monoclinic CaH₄Se₂Br₂ (C2/m); r2SCAN; lowest optical phonon frequency at Γ (imaginary shown as negative): -263.2 cm⁻¹
Ca4PbO5 (I4/m); PBEsol; lowest optical phonon frequency at Γ (imaginary shown as negative): 92.86 cm⁻¹; relative permittivity εr (electronic contribution, averaged over directions): 5.122; isotropically averaged refractive index n(λ → ∞): 2.263; refractive index difference ne − no: 0.270
rhombohedral CsNaSn₂Cl₆ (R3); r2SCAN; lowest optical phonon frequency at Γ (imaginary shown as negative): 42.73 cm⁻¹; relative permittivity εr (electronic contribution, averaged over directions): 3.137; isotropically averaged refractive index n(λ → ∞): 1.771; refractive index difference ne − no: -0.027
monoclinic Li₃Tl₂Br₅ (C2/m), +1% equibiaxial strain in (001); r2SCAN; lowest optical phonon frequency at Γ (imaginary shown as negative): 27.96 cm⁻¹; relative permittivity εr (electronic contribution, averaged over directions): 3.656; isotropically averaged refractive index n(λ → ∞): 1.912
tetragonal Si₃Ge₂Sn (I-4m2); PBEsol; lowest optical phonon frequency at Γ (imaginary shown as negative): 62.31 cm⁻¹; Tr(κL)/3 at 300 K: 22.63 W/m-K; κph(300 K) perpendicular to the c axis: 26.43 W/m-K; isotopically pure lattice thermal conductivity κ_pure at 300 K, averaged over x, y and z: 24.88 W/m-K
Y3LuCo4 (Cm), at 5 GPa; r2SCAN; lowest optical phonon frequency at Γ (imaginary shown as negative): 88.44 cm⁻¹
tetragonal Cd₄SSeTe₂ (P-42m); LDA; lowest optical phonon frequency at Γ (imaginary shown as negative): 38.00 cm⁻¹
Zr3TaCN3 (Amm2); PBEsol; lowest optical phonon frequency at Γ (imaginary shown as negative): 117.2 cm⁻¹
monoclinic Fe₂Al₃Ga (C2); CHGNet 0.3.0 (machine-learned potential); lowest optical phonon frequency at Γ (imaginary shown as negative): 51.38 cm⁻¹
orthorhombic CdHg₃Te₄ (Amm2); Stillinger-Weber (force field); lowest optical phonon frequency at Γ (imaginary shown as negative): 39.76 cm⁻¹
BaAu2P2 (P21/m); PET-OMat-S (machine-learned potential); lowest optical phonon frequency at Γ (imaginary shown as negative): 10.98 cm⁻¹
trigonal germanium ditelluride (P-3m1); r2SCAN; lowest optical phonon frequency at Γ (imaginary shown as negative): 105.2 cm⁻¹
defect chalcopyrite cadmium indium telluride (I-4); PBEsol; lowest optical phonon frequency at Γ (imaginary shown as negative): 45.20 cm⁻¹; Tr(κL)/3 at 300 K: 1.974 W/m-K; κph(300 K) perpendicular to the c axis: 1.868 W/m-K; phonon thermal conductivity along the c-axis at 300 K: 2.187 W/m-K; isotopically pure lattice thermal conductivity κ_pure at 300 K, averaged over x, y and z: 1.994 W/m-K [experiment: thermal conductivity 1.2 W/(m K) (300 K)]
trigonal AlGa₃N₂P₂ (P3m1), in the AlGa₃N₂As₂ lattice; PBEsol (remark: doubtful: differences from other cells or methods may come from unequal k-meshes, smearings or other settings); lowest optical phonon frequency at Γ (imaginary shown as negative): 75.11 cm⁻¹
rhombohedral MgPO₃ (R-3); SevenNet-0 (machine-learned potential); lowest optical phonon frequency at Γ (imaginary shown as negative): -359.1 cm⁻¹
CGe12Si3 (P3m1); PET-OMAD-S (machine-learned potential); lowest optical phonon frequency at Γ (imaginary shown as negative): 33.30 cm⁻¹
cubic AgSnSb (F-43m); PET-OMAD-S (machine-learned potential); lowest optical phonon frequency at Γ (imaginary shown as negative): 72.41 cm⁻¹
orthorhombic phosphorus trifluoride (Ama2), at a pressure of 1.5 GPa; LDA; lowest optical phonon frequency at Γ (imaginary shown as negative): 64.73 cm⁻¹
tetragonal Ag₂BC₂ (I4/mmm); HSE06; lowest optical phonon frequency at Γ (imaginary shown as negative): 48.30 cm⁻¹
rhombohedral Cs₃PS₃ (R3m), +1.5% [1-100] uniaxial strain, lateral dimensions fixed; PBEsol; lowest optical phonon frequency at Γ (imaginary shown as negative): 39.70 cm⁻¹; relative permittivity εr (electronic contribution, averaged over directions): 4.136; isotropically averaged refractive index n(λ → ∞): 2.034
trigonal HgZnSe₂ (P3m1), in the HgZnS₂ lattice; Stillinger-Weber (force field); lowest optical phonon frequency at Γ (imaginary shown as negative): 37.22 cm⁻¹
double perovskite Ba₂ScTaO₆ (Fm-3m); PBEsol; lowest optical phonon frequency at Γ (imaginary shown as negative): 84.76 cm⁻¹; Tr(κL)/3 at 300 K: 6.081 W/m-K; isotopically pure lattice thermal conductivity κ_pure at 300 K, averaged over x, y and z: 6.102 W/m-K
tetragonal CsInTe₂ (I-4m2); vdW-DF3-opt1; lowest optical phonon frequency at Γ (imaginary shown as negative): 46.39 cm⁻¹
orthorhombic RhPt₅ (Cmmm), -3% equibiaxial strain in (010); r2SCAN; lowest optical phonon frequency at Γ (imaginary shown as negative): 91.34 cm⁻¹
Nb2O2IBr3 (P1), +3% uniaxial strain along [010]; r2SCAN+D3(BJ); lowest optical phonon frequency at Γ (imaginary shown as negative): 63.59 cm⁻¹
monoclinic MgPb₂I₆ (C2/m), uniaxial [010] strain of -1.5%; r2SCAN+D3(BJ); lowest optical phonon frequency at Γ (imaginary shown as negative): 15.45 cm⁻¹
hexagonal Au₆InSn (P-6m2); MACE-MPA-0 (machine-learned potential); lowest optical phonon frequency at Γ (imaginary shown as negative): 22.19 cm⁻¹
monoclinic Cd₂Pb₂SeS₃ (C2); HISS; lowest optical phonon frequency at Γ (imaginary shown as negative): -59.42 cm⁻¹
trigonal InAl₂N₃ (P3m1), +2.25% biaxial strain parallel to (10-10), zero out-of-plane strain; r2SCAN; lowest optical phonon frequency at Γ (imaginary shown as negative): 63.75 cm⁻¹
tetragonal ditungsten boride (I4/mcm); PET-OMAD-S (machine-learned potential); lowest optical phonon frequency at Γ (imaginary shown as negative): 31.28 cm⁻¹
trigonal Cd₄Mg₂STe₅ (P3m1); PET-OMat-S+D3(BJ) (machine-learned potential); lowest optical phonon frequency at Γ (imaginary shown as negative): 16.87 cm⁻¹
monoclinic SiCO₂Cl (C2/m); PBEsol; lowest optical phonon frequency at Γ (imaginary shown as negative): 24.79 cm⁻¹; relative permittivity εr (electronic contribution, averaged over directions): 2.959; isotropically averaged refractive index n(λ → ∞): 1.720